Calculated properties

Sc₃GaO₆ (space group P3̄m1, no. 164); DFT-PBEsol; energy of formation -3.01 eV/atom
Zr₃NiPdCuAl₃ (space group P6̄, no. 174); DFT-PBEsol; energy of formation -0.64 eV/atom
Hf₂TiSe₄Te₂ (space group P3m1, no. 156); rVV10; energy of formation -1.05 eV/atom
MgAgZn₂ (space group P4/mmm, no. 123); SevenNet-0 (machine-learned potential); energy of formation -0.12 eV/atom
HfNb₂C₂ (space group R3̄m, no. 166); optB88-vdW (remark: doubtful: it includes the strain energy of another functional's geometry); energy of formation -0.79 eV/atom
LuCoF6 (space group R-3); DFT-r2SCAN; energy of formation -3.20 eV/atom
HfZrSnSe5Te (space group Cm); r2SCAN+rVV10+SOC; energy of formation -1.08 eV/atom
Zr₂Ga (space group P6₃/mmc, no. 194); DFT-r2SCAN; energy of formation -0.50 eV/atom; vs observed: Zr2Ga (I4/mcm): formation enthalpy = -160 kJ/mol (give or take 0.022, by direct synthesis calorimetry)
HgIn₂Te₄ (space group P4̄2m, no. 111); r2SCAN+D3(BJ); energy of formation -0.38 eV/atom
ScZn₂SbS₃O₃ (space group P1, no. 1); DFT-r2SCAN; energy of formation -1.44 eV/atom
Sb₄AlN₅ (space group I4̄m2, no. 119); PET-MAD-S 1.6 (machine-learned potential); energy of formation 0.43 eV/atom
Ge₂SSe₃ (space group P3̄m1, no. 164); SOGGA11 (remark: doubtful: it includes the strain energy of another functional's geometry); energy of formation -0.06 eV/atom
Ti₂VB₆ (space group P6/mmm, no. 191); DFT-PBEsol; energy of formation -1.01 eV/atom
BaCuInSn (space group R3m, no. 160); AM05; energy of formation -0.31 eV/atom
CaRh3InGe (space group P-6m2); DFT-r2SCAN; energy of formation -0.55 eV/atom
MgPbHg₂S₄ (space group Cm, no. 8); DFT-HSE06; energy of formation -0.58 eV/atom
TiPtCuZn (space group I4̄m2, no. 119); MACE-MPA-0 (machine-learned potential); energy of formation -0.50 eV/atom
Rb3K3OTe2 (space group Fmm2); WC (remark: doubtful: it includes the strain energy of another functional's geometry); energy of formation -1.02 eV/atom
La2ZnSi (space group Pmc21); MACE-MPA-0 (machine-learned potential); energy of formation -0.53 eV/atom
VPt (space group P4/mmm, no. 123); DFT-HSE06 (remark: doubtful: it includes the strain energy of another functional's geometry); energy of formation -0.67 eV/atom
AlPt2In (space group Cmcm); r2SCAN+D3(BJ)+SOC; energy of formation -0.72 eV/atom
NaCu₃O₂ (space group P3̄m1, no. 164); MACE-MPA-0 (machine-learned potential); energy of formation -0.67 eV/atom
CsAgCdO2 (space group C2/m); DFT-HSE06; energy of formation -0.76 eV/atom
Mg₂Ta₂O₇ (space group C2/m, no. 12); SCAN+rVV10; energy of formation -3.10 eV/atom